Computed values

Task: estimate the DFT-r2SCAN result for CoIn$_{2}$Te$_{4}$ [Cm].
Answer: theoretical energy gap 0.58 eV

Task: estimate the DFT-HSE06 result for MgTcO3 [R-3].
Answer: theoretical energy gap 3.54 eV

Q: What does DFT-HSE06 give for Ni$_{7}$Mn$_{8}$O$_{24}$ [P$\bar{3}$]?
A: The theoretical energy gap is 0.00 eV.

Task: estimate the r2SCANh result for LiMnO$_{2}$ [Pmmn].
Answer: theoretical energy gap 2.76 eV

Task: estimate the DFT-HSE06 result for Si$_{4}$SO$_{10}$ [C2].
Answer: theoretical energy gap 5.25 eV

Q: What does r2SCAN+rVV10 give for ScSbSe$_{2}$ [C2/m]?
A: The theoretical energy gap is 0.00 eV.

Q: What does DFT-HSE06 give for Th$_{2}$Pt$_{2}$Cd [P4/mbm]?
A: The theoretical energy gap is 0.00 eV.

Task: estimate the DFT-HSE06 result for MoH2F8 [P1].
Answer: theoretical energy gap 5.40 eV

Task: estimate the r2SCANh result for LaTaON2 [Pna21].
Answer: theoretical energy gap 2.27 eV
In the lab, LaTaON2 (monoclinic perovskite, C2/m) shows a band gap of 1.95 eV (powder, UV-vis diffuse reflectance).

Task: estimate the DFT-r2SCAN result for Mn$_{3}$Al$_{5}$ [I4/mmm].
Answer: theoretical energy gap 0.00 eV

Q: What does DFT-r2SCAN give for Ti$_{3}$B$_{2}$ [Pnnm]?
A: The theoretical energy gap is 0.00 eV.

Q: What does r2SCAN+rVV10 give for PtMoTe$_{4}$ [P2$_{1}$/m]?
A: The theoretical energy gap is 0.00 eV.

Q: What does G0W0 with spin-orbit coupling give for Y$_{11}$Sb$_{5}$O$_{28}$ [Pm]?
A: The theoretical energy gap is 4.21 eV.

Task: estimate the DFT-HSE06 result for CeMnFeB$_{6}$ [C2/m].
Answer: theoretical energy gap 0.00 eV

Task: estimate the DFT-r2SCAN result for CrNiAg$_{2}$ [I4/mmm].
Answer: theoretical energy gap 0.00 eV

Q: What does G0W0 with spin-orbit coupling give for perovskite BaZrS3 [Pnma]?
A: The theoretical energy gap is 2.02 eV.
As measured, it has a band gap of 1.94 eV (powder).

Task: estimate the DFT-HSE06 result for NiW2O6 [P21/c].
Answer: theoretical energy gap 1.93 eV

Task: estimate the HSEsol result for K2NaSbCl6 [P2_1/c, No. 14].
Answer: theoretical energy gap 4.14 eV

Task: estimate the DFT-r2SCAN result for NbSiO$_{4}$ [Pnma].
Answer: theoretical energy gap 1.18 eV

Task: estimate the r2SCAN+rVV10 result for Y2ZrGeSe6 [R-3m].
Answer: theoretical energy gap 1.29 eV

Q: What does DFT-r2SCAN give for Ti$_{7}$Mn$_{8}$Sn$_{5}$ [P4/m]?
A: The theoretical energy gap is 0.00 eV.

Q: What does r2SCAN+U give for NiPd$_{2}$O$_{3}$ [C2/c]?
A: The theoretical energy gap is 1.34 eV.

Task: estimate the DFT-r2SCAN result for In$_{2}$Ta$_{2}$O$_{5}$ [Amm2].
Answer: theoretical energy gap 0.00 eV

Q: What does GW (G0W0 from r2SCAN) give for Rb$_{3}$Al$_{2}$(NO$_{2}$)F$_{10}$ [Pmm2]?
A: The theoretical energy gap is 7.53 eV.